Compound; Symmetry; Method; Result; measured
CsAuTe; Pmma; r²SCAN+rVV10; "theoretical density 6.51 g cm⁻³; decomposition energy ΔEd (compound minus competing phases) -57 meV/atom; atomisation energy per atom 3.16 eV atom⁻¹"; -
Cr4Sb3AsO16; Fmmm; r²SCAN+U; "largest atomic magnetic moment 2.40 Bohr magnetons; Js 0.00 T; energy by which FM order is favored over the best competing order -7 meV per magnetic atom"; -
TlNbSe3; Cmc21; r2SCAN meta-GGA; mean atomic volume 28 Å³ per atom; -
NaLiCu2S2; P-42m; HSE06 hybrid DFT; E_form -0.7 eV atom⁻¹; -
SrCa3S4; R-3m; HSEsol; E_form -2.4 eV atom⁻¹; -
KCu2H3O2(SO4)2; C2/m; DFT (PBEsol); "largest transfer integral within the frontier d-band manifold 0.095 eV; energy spread of the frontier d-orbital levels 0.00 eV; energy width of the frontier d-orbital band 0.55 eV; electronic dimensionality from the connectivity of the dominant hopping integrals 1"; -
YMnO3; P21/m; r2SCAN meta-GGA; "largest atomic magnetic moment 3.18 Bohr magnetons; Js 0.00 T; energy by which FM order is favored over the best competing order -30 meV per magnetic atom"; YMnO3 (hexagonal, P63cm): ordered moment = 2.9 μB (for Mn, 30 K, neutron powder diffraction), saturation moment per atom = 0.04 μB (in a saturating field, average per Mn over oxygen-deficient strained film on Al2O3 with coexisting ferromagnetic and antiferromagnetic regions, SQUID magnetometry)
Sr3La2W2O12; R-3; r²SCAN+rVV10; E_form -3.1 eV atom⁻¹; -